Calculated properties

When Si5C3Ge2 in P3m1, #156 is calculated with PET-MAD-S 1.6 (machine-learned potential), the cell volume per atom is 13.5 Å3/atom.

We ran DFT-PBE on RuRe4 in I4/mmm, #139 (at 3 GPa) and found that its cell volume per atom is 14.6 Å3/atom.

When K3ScCl6 in Fm-3m, #225 is calculated with DFT-r2SCAN, the E_form is -2.29 eV per atom.

We ran DFT-PBEsol on Rh2Co3Cu3Al8 in Pmm2, #25 and found that its cell volume per atom is 12.3 Å3/atom.

When LaAlRu in Imma, #74 (+1.5% biaxial strain in the (001) plane) is calculated with DFT-PBE, the cell volume per atom is 20.5 Å3/atom.

We ran DFT-PBEsol on YInGaN3 in C2/m, #12 and found that its ⟨d⟩ from the Ga site to its 6 NNs is 2.268 angstrom.

In the lab, SiC (P63mc) shows a volume of 10.36 Å³/atom (6-layer polytype, diffraction). When moissanite-6H (silicon carbide) (started as P63mc (form 1)) is calculated with rev-vdW-DF2, the cell volume per atom is 10.4 Å3/atom.

When SrRu2SnO6 in P4/mmm (at 8 GPa) is calculated with rSCAN (remark: doubtful: the k-mesh, or the interpolation on it, may be too coarse), the electronic density of states near the Fermi level (within about 0.2 eV) is 0.858 states/eV per atom.

We ran PBE+D3(BJ) on Hf3Ta2Se8Te2 in P3m1 (at 1 GPa) and found that its cell volume per atom is 23.1 Å3/atom.

We ran DFT (LDA) on a sheet of ferric chloride and found that its electron affinity is 6.64 eV.

We ran DFT-r2SCAN on BaSr2Ti3O9 in P-3m1, #164 and found that its cell volume per atom is 12.3 Å3/atom.

When Pd3Ni3GeSi2 in P-6 (+1.6% biaxial strain in the (0001) plane) is calculated with DFT-PBEsol, the cell volume per atom is 12.7 Å3/atom.

When alpha-thallium (+1% biaxial strain in the (0001) plane) is calculated with DFT-PBE (remark: doubtful: the k-mesh, or the interpolation on it, may be too coarse), the softest optical mode frequency at q = 0 (negative if unstable) is 31.11 cm^-1.

We ran WC on K3TaO8 in I-42m, #121 (+1.5% biaxial strain in the (001) plane) and found that its theoretical band gap is 3.15 eV.

As measured, LaAlO3 (R-3c) has a volume of 10.85 Å³/atom (diffraction). We ran SevenNet-l3i5 (machine-learned potential) on rhombohedral lanthanum aluminate and found that its cell volume per atom is 11.1 Å3/atom.

When In5ScN6 in Pmm2, #25 (on the lattice of In5AlN6) is calculated with DFT-PBE, the mean nearest-neighbour distance is 2.124 angstrom and the ⟨d⟩ from the Sc site to its 4 NNs is 2.080 angstrom.

We ran GW (G₀W₀@PBE) on potassium niobate in Pm-3m, #221 and found that its theoretical direct band gap is 3.189 eV.

When ScInAl2N4 in P3m1, #156 (-0.75% biaxial strain in the (11-20) plane) is calculated with DFT-HSE06, the theoretical band gap is 2.74 eV.

In experiments on LiBiO2 (Ibam), the volume is 14.51 Å³/atom (diffraction). We ran SevenNet-0+D3(BJ) (machine-learned potential) on LiBiO2 in I41/amd, #141 and found that its cell volume per atom is 13.0 Å3/atom.

We ran DFT-PBEsol on rhombohedral lanthanum gallate in R-3c, #167 (+1.5% biaxial strain in the (0001) plane) and found that its E_strained − E_unstrained is 5.641 meV per atom and its average of the two in-plane principal stresses (tension taken as positive) is 5.335 GPa.

When YAgMn3O8 in P3m1 is calculated with DFT-r2SCAN, the total magnetic moment per atom is 0.69 Bohr magnetons per atom.

When In2AlAs2Sb in P3m1, #156 (at 2 GPa) is calculated with SevenNet-0 (machine-learned potential) (remark: without LO-TO splitting), the top zone-centre optical mode is 311 cm^-1.

In experiments on SnS2 (P-3m1), the smallest direct gap is 2.88 eV (optical measurement). We ran GW (G₀W₀@PBE) on tin disulfide in P42/nmc, #137 and found that its theoretical direct band gap is 1.758 eV.

When Ta2Nb2Si3Ge in Pm, #6 (+1.5% biaxial strain in the (001) plane, other dimensions held) is calculated with DFT-PBEsol, the electronic density of states near the Fermi level (within about 0.2 eV) is 0.426 states/eV per atom, the E_strained − E_unstrained is 7.668 meV per atom and the average of the two in-plane principal stresses (tension taken as positive) is 5.057 GPa.

We ran DFT-PBE on a sheet of AgGaSSe (remark: doubtful) and found that its WF is 4.78 eV.

When NbTaSi2 in P4/mmm, #123 (on the lattice of HfTaSi2) is calculated with DFT-r2SCAN, the theoretical band gap is 0.00 eV.

Measurements on Ga2AsP (alloy, F-43m) find a band gap of 2.0 eV (300 K). When Ga2AsP in Cm, #8 is calculated with revPBE+D3, the theoretical band gap is 1.13 eV.

When aluminum antimonide is calculated with DFT-PBE (remark: doubtful: it includes the strain energy of another functional's geometry), the total energy with respect to the I-4m2 structure is -254.0 meV per atom.

We ran DFT (LDA) on GeSb2S2Te2 in I-4m2, #119 (remark: doubtful: it includes the strain energy of another functional's geometry) and found that its E_form is -0.04 eV per atom.

We ran PET-OMAD-S (machine-learned potential) on HfZrNb2O8 in P2/m (+3% uniaxial strain along [010]) and found that its cell volume per atom is 10.5 Å3/atom.

When InGa3AlSbAs4 in Cm, #8 is calculated with MACE-MPA-0 (machine-learned potential), the cell volume per atom is 26.0 Å3/atom.

We ran HSE06@PBE on SnGe2SeTe2 in P3m1 (+5.4% shear strain between [0001] and [1-100]) and found that its theoretical band gap is 0.35 eV.